Computed values

B1 MgSe, (110) face, 5.8-Å-thick slab by HSE06@PBE -> IP 5.15 eV
PtNi3 (P4/mmm), (110) surface, 5.6 Å film by PBEsol -> magnetization M 0.66 μB per atom
GaAuTe2 (No. 156) by PBE+D3(BJ) (remark: doubtful: it includes the strain energy of another functional's geometry) -> ΔHf -0.06 eV/atom
Sb4S3Te3, two-dimensional crystal by PBE -> electron affinity 4.71 eV
GaP, Si-on-Ga substitution, x_Si = 12.5% by HSE06 -> theoretical largest Eg near the Fermi energy 1.850 eV, theoretical energy gap between occupied and unoccupied states 0.000 eV; vs experiment: undoped GaP (F-43m): band gap 2.26 eV (approximate)
NiPdSi2 (No. 4), (100) face, 9.1-Å-thick slab by WC (remark: doubtful: it includes the strain energy of another functional's geometry) -> γ_surf 1.33 J/m2
WGeSi (No. 12), (100) face, 16.0-Å-thick slab by r²SCAN -> work function φ 4.63 eV
Ta2WTiSi4 (Pmm2), neutral Ta-on-Ti antisite, 32-atom cell by r²SCAN -> mean outward displacement of first-shell atoms from the defect site 0.015 Å, max. displacement of host atoms 0.043 Å
AlGaN2, thin (11-20)-oriented layer, thickness ≈ 8 Å, Sc substituted for the outermost Ga by PBEsol -> IP 4.39 eV
1T-HfSe2 (P-3m1), sheet, 2 layers by HSE06@PBE -> IP 5.88 eV
Sn2CdMgP4 (No. 82), Ag-on-Cd substitution, 1/4 substitution by PBEsol -> substitution energy E_sub 1.13 eV
WSSe (No. 164) by PBE+D3(BJ) -> theoretical minimum direct energy gap 1.713 eV; vs experiment: WSSe (alloy, P63/mmc): optical gap 1.77 eV (1 layer, micro-photoluminescence peak)
Ru4Mn8Si3Ge (No. 215) by rev-vdW-DF2 (remark: doubtful: the average over energy may be far from the value at the Fermi level itself, and can even change the other way) -> near-EF spin polarization 69.44 %
Ga2In2S2TeSe (No. 157), neutral Te-on-In antisite defect (next to 1 In, 2 Se and 1 Te), 24 atoms per supercell by PBEsol+D3 (remark: doubtful) -> net spin magnetic moment per cell 0.001 μB, maximum spin magnetic moment on a single atom 0.000 μB
ZrHfSi2 (No. 31), (100) face, 3.8-Å-thick slab by PBEsol (remark: doubtful) -> electronic DOS in a window of about ±0.2 eV centered on the Fermi energy 0.559 states/eV per atom
ZnIn2Te4 (I-42m) by PBEsol -> cell volume per atom 33.0 A^3/atom
NiCoGeSi (No. 11), (001) face, 17.5-Å-thick slab by PBEsol -> electronic DOS in a window of about ±0.2 eV centered on the Fermi energy 0.454 states/eV per atom
GeSn7 (P-43m), In substituting for Ge, 1 in 4 by r²SCAN -> electronic DOS in a window of about ±0.4 eV centered on the Fermi energy 0.116 states/eV per atom
Nb2C (No. 164), N-on-C substitution, x_N = 16.7% by PBE -> electronic DOS in a window of about ±0.4 eV centered on the Fermi energy 0.448 states/eV per atom
inverse Heusler RuMn2Si, neutral Mn vacancy defect (next to 4 Mn and 4 Si), supercell size: 32 atoms, reference: pure elements by PBEsol (remark: doubtful) -> formation energy 1.77 eV
SnPbTe2, thin (110)-oriented layer, thickness ≈ 10 Å, indexed as {100} in the underlying cubic cell, Zn substituted for the outermost Sn by PBEsol -> work function φ 4.84 eV
Sb2Se3, two-dimensional crystal by r²SCAN -> IP 5.39 eV
Pb2RbAsBr2 (No. 187), (11-20) face, 4.3-Å-thick slab by PBEsol -> electron affinity 3.03 eV
MnSb (No. 194), (11-20) face, 6.0-Å-thick slab by PBEsol -> work function φ 4.38 eV
ZnMgSe2 (No. 160) by HSE06+D3(BJ)-ATM -> theoretical VBM–CBM gap 2.76 eV
Ti (Fm-3m), (110) surface, 22.9 Å film by optB88-vdW -> electronic DOS in a window of about ±0.2 eV centered on the Fermi energy 1.644 states/eV per atom
NiCoSi4 (No. 166), neutral Si vacancy defect (10-fold site), supercell size: 24 atoms, reference: pure elements by PBEsol -> formation energy 2.48 eV
Zn3SSe2 (No. 36), (100) face, 17.6-Å-thick slab by PBEsol -> electron affinity 3.91 eV
MoSeTe (No. 187), Cl-on-Se substitution, 1/8 substitution by LDA -> theoretical largest Eg near the Fermi energy 0.434 eV, theoretical energy gap between occupied and unoccupied states 0.000 eV
C54 TiSi2 (No. 70), (001) face, 10.6-Å-thick slab by PBEsol -> electronic DOS in a window of about ±0.2 eV centered on the Fermi energy 0.557 states/eV per atom
Ta2MoCN2 (Amm2), (010) surface, 4.5 Å film by r²SCAN -> γ_surf 3.57 J/m2
GaAlSb2 (P3m1), (11-20) surface, 8.8 Å film by PBE0@PBE -> electron affinity 3.45 eV